Calculations on Rb2Ba(CO3)2 (R-3m) (start: r²SCAN) with GW (G₀W₀@r2SCAN) yield a calculated electronic band gap of 6.76 eV.

With DFT-r2SCAN, we obtain for B2 Nb2 Ta1 (P4/mbm, #127) an incompressibility of 255 GPa.

With DFT-r2SCAN, we obtain for N6 Sc1 Ti4 (Cmcm, #63) an E_form of -1.84 eV atom⁻¹.

With r2SCAN+rVV10, we obtain for the (110) surface plane of ordered Mg0.75Zn0.25Se (P-43m, #215) an E_surf of 0.61 J/m^2.

Calculations on ordered Mg0.6Hg0.4Se (Imm2, #44) with DFT-HSE06 yield a calculated direct band gap of 1.82 eV and a calculated Eg (with SOC) of 1.73 eV.

Calculations on Pd2 Te1 (Pnma, #62) with Eliashberg theory (on r2SCAN's linear response, with PBEsol's spin-orbit correction) yield a λ⟨ω²⟩ (r2SCAN, with any SOC correction) of 58 meV² and a r2SCAN logarithmically averaged phonon energy ħω_log, with the spin-orbit coupling correction if any of 7.3 meV.

With DFT-r2SCAN, we obtain for YAu (Cmcm) a mean atomic volume of 23.8 A^3/atom. In the lab, YAu (Pm-3m) shows a volume of 22.54 Å³/atom (diffraction).

With vdW-DF-cx, we obtain for Nb3 S2 (I4/mmm, #139) a mean atomic volume of 16.6 A^3/atom.

With DFT-r2SCAN, we obtain for Al1 Co3 Si5 (Imm2, #44) an incompressibility of 181 GPa.

Calculations on ordered Hf0.5Zr0.5O2 (P21, #4) with DFT-r2SCAN yield a mean atomic volume of 11.3 A^3/atom.

With Meep, on r2SCAN, we obtain for Ca1 Cu1 Sn1 (F-43m, #216) a WGP ER (λ = 193 nm) of 10.1 dB and a transmission of the wire grid at 193 nm of 27 %.

Calculations on Al11O15N (P1) with DFT-HSE06 yield an E_form of -2.98 eV atom⁻¹.